First-principles data

Q: What does HSE give for Ag1 Bi2 Cu3 O8 (P-1)?
A: The maximum local spin moment is 0.681 Bohr magnetons.

Task: estimate the LDA+U result for Pd2 S4 U1 (C2/c).
Answer: maximum local spin moment 1.887 Bohr magnetons

Task: estimate the r²SCAN result for an O dopant on a F site in Cl2 Cs1 F1 Hg1 (P2_1/m) (1 of 6 replaced) (remark: doubtful: two programs disagree under PBEsol).
Answer: maximum local spin moment 0.845 Bohr magnetons

Q: What does PBEsol+U give for the (10-10) face of F6 Ge1 K2 Mn1 (R-3) (t_film = 5.2 Å)?
A: The maximum local spin moment is 4.661 Bohr magnetons.

Task: estimate the HSE result for the (1 0 0) face of F4 Ir1 (Fdd2) (t_film = 11.7 Å).
Answer: maximum local spin moment 1.544 Bohr magnetons

Task: estimate the HSE result for the (10-10) face of CmCl3 (P6_3/m) (t_film = 19.1 Å).
Answer: maximum local spin moment 6.783 Bohr magnetons

Q: What does r²SCAN give for the (1 1 0) face of I3 In1 Mn1 (C2/m) (t_film = 8.5 Å) (remark: not the ground state)?
A: The maximum local spin moment is 4.402 Bohr magnetons.

Task: estimate the HISS result for the (0 1 0) face of Ba1 F8 Sn2 V1 (P-1) (t_film = 11.0 Å).
Answer: maximum local spin moment 2.389 Bohr magnetons

In experiments on LaVO3 (Pnma), the ordered moment is 1.3 μB (distorted perovskite, for V, neutron scattering).
Task: estimate the HSE result for LaVO3 (Pnma) (remark: not the ground state).
Answer: maximum local spin moment 1.606 Bohr magnetons

Task: estimate the HSE result for Al1 In2 Mn1 S8 Zn2 (C2/m).
Answer: maximum local spin moment 4.123 Bohr magnetons

Q: What does r2SCAN+rVV10 give for F1 Fe1 Na1 O4 S1 (P-1)?
A: The maximum local spin moment is 3.478 Bohr magnetons.

Q: What does AM05 give for a Re dopant on a Mg site in wurtzite-derived Mg2PN3 (1 of 16 replaced) (remark: doubtful: differences from other cells or methods may come from unequal k-meshes, smearings or other settings)?
A: The maximum local spin moment is 1.986 Bohr magnetons.